Simulation summary

crystal  space group  system  functional  remark  result  lab value
ordered Mg₀.₂₅Cd₀.₃₇₅Zn₀.₃₇₅O  P3m1, No. 156  -  DFT-LDA  -  harmonic average of the effective mass of holes over crystal directions 0.677 m_e  -
rock salt lithium iodide  -  -  r2SCAN meta-GGA  -  polycrystalline Poisson's ratio ν (Hill average) 0.227; v_L (polycrystal) 3.088 km s⁻¹; speed of sound (shear waves, polycrystal) 1.835 km s⁻¹; elastic Debye temperature θ_D 201.9 K  Poisson's ratio = 0.262 (NaCl structure, polycrystal, 298 K, Voigt-Reuss-Hill average of single-crystal constants, from single-crystal elastic constants), longitudinal speed of sound = 2.844 km/s (NaCl structure, polycrystal, derived from elastic constants and density, VRH average), transverse speed of sound = 1.608 km/s (isotropic speed), Debye temperature = 177 K (NaCl structure, 298 K, from elastic constants, from room-temperature elastic constants)
ordered Ta₀.₅Nb₀.₅C  R3̄m, No. 166  +0.75% uniaxial strain along [0001]  DFT (PBEsol)  without LO-TO splitting  maximum zone-center phonon frequency (no LO-TO splitting) 668 1/cm  -
NiRuCl₆  -  2D form, +0.5% biaxial strain in its plane  DFT-LDA  -  elastic strain energy 0.405 meV/atom; average in-plane stress σ_2D (+ tensile, − compressive) 0.355 N/m  -